DFT results

With r2SCAN, we obtain for FeZrSb in F$\bar{4}$3m a mass per unit volume of 7.60 g/cc, a decomposition energy ΔE$_{d}$ (compound minus competing phases) of 117 meV/atom, a cohesive energy (E$_{coh}$) of 4.73 eV atom⁻¹ and a D(E$_{F}$) of 0.38 per eV per atom.
Calculations on Ac$_{2}$O$_{3}$ (actinium sesquioxide) in P$\bar{3}$m1 with G0W0 with the Bethe-Salpeter equation (from r2SCAN) (remark: estimated for the indirect exciton, with the direct one at 5.04 eV) yield a calculated G0W0+BSE optical gap of 4.78 eV.
With r2SCAN, we obtain for the D022-Ga$_{3}$Ti (112) surface in I4/mmm (remark: on (112), next to Ti) a kinetic barrier to dissociative adsorption of CH$_{4}$ gas with the r2SCAN meta-GGA of 1.073 eV, a CH$_{4}$ dissociation barrier relative to the adsorbed molecule at the r2SCAN level of 1.16 eV and a transition-state (TS) energy for CH$_{4}$ splitting at the r2SCAN level of 1.07 eV.
Calculations on GaInCu$_{2}$Te$_{2}$Se$_{2}$ in C2 with HSE06 with spin-orbit coupling yield a calculated band gap of 0.81 eV.
With RPBE, we obtain for the Cu$_{9}$NaSi$_{3}$ (001) surface in C2/m a C adsorption energy (RPBE) of 3.03 eV.
Calculations on ScSbS$_{3}$ in Pnma with r2SCAN+D4 yield a compression modulus of 37 GPa.
With r2SCAN+rVV10, we obtain for Rb$_{6}$OBr$_{4}$ in R$\bar{3}$c a net spin moment of 0.00 Bohr magnetons per atom.
Calculations on La3SmFe4O12 in Pm with r2SCAN+U, with HSE06's ε∞ yield an ε(0) of 29.4.
Calculations on Ga$_{2}$SiS in P$\bar{4}$m2 with HSE06 yield a net spin moment of 0.00 Bohr magnetons per atom.
With r2SCAN, we obtain for the (210) facet of CeRuB₂ in No. 62 a workfunction of 3.25 eV.
With r2SCAN+rVV10, we obtain for MgSiF$_{6}$ (magnesium fluosilicate) in R$\bar{3}$ a net spin moment of 0.00 Bohr magnetons per atom.
Calculations on a cadmium interstitial in Bi$_{2}$Sr$_{4}$O in I4mm with the study of a defect (r2SCAN+rVV10, against HSE06's band edges) yield an E$_{form}$ (mid-gap Fermi level, growth conditions favoring the defect) of 1.14 eV and a formation energy of the interstitial with the Fermi level at midgap, referenced to the pure element of 1.11 eV.
With r2SCAN+rVV10, we obtain for the InCaI$_{3}$ (023) surface in Cmcm a surface energy per unit area of 0.24 J m⁻².
With r2SCAN, we obtain for Ca2MgPt2 in Immm a net spin moment of 0.00 Bohr magnetons per atom.
Calculations on BaMg2O3 in C2/m with r2SCAN yield a mass per unit volume of 4.04 g/cc, a decomposition energy ΔE$_{d}$ (compound minus competing phases) of 163 meV/atom and a cohesive energy (E$_{coh}$) of 5.07 eV atom⁻¹.
With HSE06, we obtain for In$_{5}$As$_{3}$Se$_{3}$ in Pmm2 a calculated direct band gap of 0.87 eV and a calculated band gap with SOC of 0.84 eV.
With HSE06, as a correction to r2SCAN+rVV10, we obtain for the zinc-blende magnesium selenide (110) surface (atoms: as cut) an ionization potential from the HSE06 hybrid functional of 5.83 eV and a HSE06 electron affinity of 2.16 eV.
With HSE06, we obtain for PbBe$_{2}$SiP$_{4}$ in I$\bar{4}$ a calculated direct band gap of 1.40 eV.
Calculations on Rh$_{4}$La$_{3}$Si$_{4}$ in Immm with r2SCAN yield a formation energy from the elements of -1.08 eV atom⁻¹.
With r2SCAN, against HSE06's band edges, we obtain for a platinum atom occupying a nickel lattice site in Ni$_{3}$Mg$_{2}$O$_{8}$ in C2/m a defect donor level below the conduction band edge of 2.52 eV and a min(E$_{T}$ − E$_{V}$, E$_{C}$ − E$_{T}$) for the deepest defect level of 0.09 eV.
With LDA, we obtain for Ag$_{32}$NbY$_{31}$ in Im$\bar{3}$m a modulus of elasticity in shear of 31 GPa and a Young's modulus of 82 GPa.
Calculations on La$_{2}$PbTe$_{4}$ in I$\bar{4}$2d with r2SCAN+rVV10 yield a cell volume per atom of 32.9 Å^3/atom.
With HSE06, we obtain for VIn$_{3}$O$_{6}$ in Ia$\bar{3}$ a formation energy from the elements of -1.89 eV atom⁻¹.
Calculations on ZnMg$_{2}$O$_{3}$ in Cmc2$_{1}$ with a hybrid's calculation of manganese's light (HSE06 ΔSCF on r2SCAN+U's structure, scaled to measurement) yield a Mn²⁺ photoluminescence (PL) energy of 2.321 eV.